{"compound": "GeBi2Se2Te2", "space_group": "R3m", "method": "rVV10", "remark": "doubtful: the gap is so narrow that the bands may be inverted", "hole mass (harmonic mean over directions) [m_e]": 0.151}
{"compound": "rock salt cadmium sulphide", "space_group": "#225", "experiment": "CdS (wurtzite, P63mc): bulk modulus = 62 GPa (298 K)", "method": "DFT-PBE", "bulk modulus [GPa]": 73}
{"compound": "BaSrNiBiO6", "space_group": "F-43m", "method": "DFT-PBEsol", "computed band gap [eV]": 0.0}
{"compound": "ZrHf3Si4", "space_group": "Pmm2", "system": "at 9 GPa", "method": "vdW-DF2", "density of states within about 0.2 eV of the Fermi level [states/eV per atom]": 0.397}
{"compound": "SnBiInTe₄", "system": "sheet", "method": "DFT (LDA)", "remark": "doubtful: the gap is so narrow that the bands may be inverted", "hole mass (harmonic mean over directions) [m_e]": 0.220}
{"compound": "trigonal AgCuAl₂", "space_group": "#164", "method": "DFT-PBEsol", "volume [Å³/atom]": 17}
{"compound": "CuMnP", "space_group": "P4/nmm", "system": "-2.4% uniaxial strain along [100]", "method": "MACE-MPA-0 (machine-learned potential)", "volume [Å³/atom]": 12}
{"compound": "ZrTi3O8", "space_group": "C2/m", "method": "PET-MAD-S 1.6 (machine-learned potential)", "volume [Å³/atom]": 11}
{"compound": "tetragonal CuIn₅Se₈", "space_group": "#111", "system": "ε_biax = -2% in the (001) plane", "method": "DFT-PBEsol", "strain normal to the (001) plane [%]": 2.101}
{"compound": "Na2AgI3", "space_group": "P-3m1", "system": "+1.6% biaxial strain in the (0001) plane", "method": "DFT (r2SCAN)", "volume [Å³/atom]": 33}
{"compound": "TaNbN2", "space_group": "Pmmn", "system": "at 10 GPa", "method": "r2SCAN+rVV10", "density of states within about 0.2 eV of the Fermi level [states/eV per atom]": 0.384}
{"compound": "wurtzite zinc telluride", "system": "at 2 GPa", "experiment": "ZnTe (P63mc) at ambient pressure: volume = 27.59 Å³/atom (diffraction)", "method": "MACE-MPA-0 (machine-learned potential)", "volume [Å³/atom]": 29}